DFT results

crystal; space group; case; method; remark; result; measured
clean Cu(111) surface; -; reaction CF3C2H4SH → C3H4F3S* + H* (by S-H scission), 0.88 nm² cell, gas at 10 Pa; transition-state theory on rev-vdW-DF2//r2SCAN+rVV10; "this method missed its lab check on sticking probabilities; assumes that the H is carried off"; "log10 of the net rate per site in s⁻¹, ignoring competing reactions (150 °C) 3.6; log10 of the net rate per site in s⁻¹, ignoring competing reactions (250 °C) 2.8; log10 of the net rate per site in s⁻¹, ignoring competing reactions (350 °C) 2.3; log10 of the net rate per site in s⁻¹, ignoring competing reactions (450 °C) 2.0"; -
zinc-blende BP; F-43m; interstitial Ni, neutral, 1e20 defects/cm³; HSE06 (partly with r2SCAN force constants) + T-matrix and Boltzmann transport; the same calculation in r2SCAN missed its lab check; "reduction of the lattice thermal conductivity at 300 K 55 %; added thermal resistivity at 300 K 2.3 m K/kW"; -
amorphous indium gallium oxide with an atomic In:Ga ratio of 3:1; -; "O atom (bonded to 2 In and 1 Ga; 2.58 Å from the defect) at an O vacancy (charge +2; the missing O was bonded to 4 In and 1 Ga; nearest metals Ga at 2.2 Å, In at 2.2 Å, In at 2.4 Å, In at 2.5 Å and In at 2.6 Å)"; r2SCAN; "not checked against measurements; a learned potential made the glass; includes a lasting rearrangement of the glass; without the cell's charged background, about 0.2 eV higher per unit of positive charge; with the core hole its sign may differ"; "initial-state O 1s binding-energy shift (relative to its element's mean in the defect-free film) 0.45 eV; initial-state O 1s binding-energy shift (relative to the same atom without the defect) 0.49 eV"; -
gas-phase dissociative electron attachment e⁻ + PtCp(OH) → PtCp⁻ + OH; -; -; PBE0-D3(BJ)//ωB97X-D3(BJ); not checked against measurements; thermochemical threshold energy at 0 K 2.28 eV; -
first transition state in the aqueous cleavage of the Ge-O bond of Ge(OH)3-OSiH3 (a cluster model of SiGe's oxide) by NH2OH (by its O); -; "3 further explicit waters, etchant at 1 mol/L, associative path; at this point: Ge-O forms"; ωB97M-V/SMD//B3LYP-D4; -; "Ge-O Wiberg bond order (bond to the leaving group) 0.68; intrinsic atomic orbital charge on the central Ge 1.75 e; intrinsic atomic orbital charge on the leaving O -0.98 e; Ge-O Wiberg bond order (forming bond) 0.12"; -
amorphous SiO2 surface with 1.4 free OH/nm²; -; etch step (*O)3SiF + HCl(g) → (*O)2SiClF + *OH (HCl breaking the Si-O back bond), at the Si that starts bonded to F at 1.58, O at 1.62, O at 1.64 and O at 1.66 Å, whose 1.66 Å bond breaks, 1.45 nm² cell; RPBE//r2SCAN+rVV10; "r2SCAN+rVV10 missed its lab check on barriers; one patch of a glass that a learned potential made; one site of one small amorphous model; the surface is metastable, as it has a lower form"; "activation barrier (from the adsorbed state) 1.29 eV; transition-state energy (relative to the separated reactants) 1.30 eV; reverse barrier 1.68 eV"; -
4-atom Al nucleus on a Rh(111) substrate; -; lowest flat-lying form; PBEsol; -; "shortest Al-Al distance within the cluster 2.75 Å; shortest distance to a surface Rh atom 2.40 Å; net Bader charge on the cluster 4.55 e; net Hirshfeld spin moment on the cluster 0.0 μB; adhesion energy against the free cluster frozen in this shape (positive if bound) 13.69 eV"; -
Nb4O5; P42/nmc; -; rev-vdW-DF2; open d shells are described poorly without a U; volume 11.9 Å³ per atom; volume 11.83 Å³/atom (diffraction)
amorphous 4:2:3 indium-gallium-zinc oxide; -; Ga atom (bonded to 4 O at 1.82 to 1.90 Å), defect-free, quenched sample 6; HSE06 on r2SCAN geometries; "such values missed their lab check; a learned potential made the glass; the sign means little, as η is near 1"; quadrupole coupling C_Q of ⁷¹Ga -13.2 MHz; -
the reaction Ru(acac)2(CO)2(g) + chd(g) → Ru(s) + cyclo[CH2CH2CH2CH2CHCH](g) + 3 C2H4(g) + 6 CO(g); -; acac: acetylacetonate, chd: 1,3-cyclohexadiene; ωB97M(2) with measured sublimation enthalpies; the same calculation in ωB97M-V missed its lab check; reaction enthalpy at 298 K 5.33 eV; -
clean Mo(110) surface; -; one impact of a neutral 25 eV Cl atom, incident along the normal, on a line that passes 0.87 Å from Mo at the top and 0.84 Å from Mo 2.1 Å below the top, slab at 0 K, depths below the host's highest atom, negative above it; r2SCAN molecular dynamics; one trajectory, not a mean; "distance from the projectile to its nearest atom (at 32.2 fs) 1.85 Å; distance from the projectile to its nearest atom (at 42.2 fs) 1.89 Å; distance from the projectile to its nearest atom (at 51 fs) 2.47 Å; distance from the projectile to its nearest atom (at 59.6 fs) 3.10 Å; distance from the projectile to its nearest atom (at 68.5 fs) 3.52 Å"; -
SrPb; Cmcm; r2SCAN structure, axes c < a < b; r2SCAN; -; mean Fermi velocity 6.27 ×10⁵ m/s; -